First-principles data

When the (10-10) surface of ZnO (P63mc) is measured, the ionisation energy is 7.82 eV ((10-10) face). LDA gives a (10-10)-oriented surface of zincite (ZnO) (film thickness 8.4 Å) a valence band maximum below the vacuum level of 6.2 eV.

GGA-PBE predicts that the (0 1 0) GaAl2As3 surface (Imm2) (film thickness 6.0 Å) has a valence band maximum below the vacuum level of 5.1 eV.

GGA-PBE gives the (11-20) AlBAsSb surface (R3m) (film thickness 7.8 Å) a valence band maximum below the vacuum level of 4.7 eV.

GGA-PBEsol gives the (11-20) ordered In0.5Ga0.5P0.5Sb0.5 surface (P3m1) (film thickness 4.2 Å) a valence band maximum below the vacuum level of 5.3 eV.